Simulation summary

compound & symmetry & system & expt. & theory & remark & maximum zone-center phonon frequency (no LO-TO splitting) [cm-1] \\
\hline
niobium monoxide (NbO) & Pm-3m & uniaxial [111] strain of -0.5% & - & DFT-r2SCAN & without LO-TO splitting & 497 \\
MgZn2SSe2 & Cm & - & - & PET-MAD-S 1.6 (machine-learned potential) & without LO-TO splitting & 340 \\
mercuric telluride (HgTe) & P4_2/mnm & under biaxial strain of +0.5% in the (001) plane & HgTe (zinc blende, F-43m): highest zone-centre phonon = 116 cm⁻¹ (film, 1.5 K, resonant Raman scattering) & optPBE-vdW & without LO-TO splitting & 125 \\
Sr2ScAgO4 & P4/mmm & - & - & MACE-MPA-0+D3(BJ) (machine-learned potential) & without LO-TO splitting & 645 \\
Hf2ZrVN4 & Pmm2 & - & - & PET-MAD-S 1.6 (machine-learned potential) & without LO-TO splitting & 669 \\
CsScS2 & P6_3/mmc & - & - & DFT-HSE06 & without LO-TO splitting & 369 \\
Y2NiCuC & P4/mmm & - & - & DFT-PBEsol & without LO-TO splitting & 825 \\
CdPt5Sb & P4/mmm & - & - & PET-OMat-S (machine-learned potential) & without LO-TO splitting & 193 \\
MgZrNi2 & Amm2 & - & - & DFT-PBEsol & without LO-TO splitting & 293 \\
Ag4O3 & I4_1/amd & using the Cu4O3 cell parameters & - & DFT-r2SCAN & without LO-TO splitting & 900 \\
Ti3Sn & Pm-3n & - & - & DFT-r2SCAN & without LO-TO splitting & 324 \\
CdHg4Te5 & I-4m2 & - & Hg0.8Cd0.2Te (alloy, F-43m): highest zone-centre phonon = 153.7 cm⁻¹ (film, 30 K, far-infrared reflectivity) & DFT-PBEsol & without LO-TO splitting & 146 \\
hexagonal InFeO3 & P63/mmc & - & - & DFT-PBEsol & not the ground state; doubtful; without LO-TO splitting & 669 \\
NbPt2Se4Te2 & C2/m & - & - & rVV10 & without LO-TO splitting & 181 \\
TiAu4 & I4/m & +2.4% biaxial strain in the (110) plane & - & EAM (force field) & without LO-TO splitting & 192 \\
InGa2AsBi2 & I-4m2 & - & - & PET-MAD-S 1.6 (machine-learned potential) & without LO-TO splitting & 221 \\
ScRhNiIn & F-43m & - & - & DFT-PBEsol & without LO-TO splitting & 237 \\
In3Sn & Pmmn & - & - & PET-OMAD-S (machine-learned potential) & doubtful: it relaxed to a cell whose proportions differ from the given one's by over 8%; without LO-TO splitting & 110 \\
ScAgIn2 & Fm-3m & - & - & DFT-r2SCAN & without LO-TO splitting & 189 \\
ordered Cd0.2Zn0.8Te & P3m1 & under biaxial strain of +1% in the (0001) plane & - & DFT-r2SCAN & without LO-TO splitting & 198 \\
GeS2 & Ibam & on the lattice of SiS2 & - & r²SCAN+D3(BJ) & without LO-TO splitting & 474 \\
GaSbNP & P3m1 & - & - & DFT-r2SCAN & without LO-TO splitting & 581 \\
Mg2HgO3 & C2/c & - & - & PET-OMat-S+D3(BJ) (machine-learned potential) & without LO-TO splitting & 510 \\
Ca5NbO6 & C2/m & uniaxial [100] strain of +2.4% & - & DFT-r2SCAN & without LO-TO splitting & 431 \\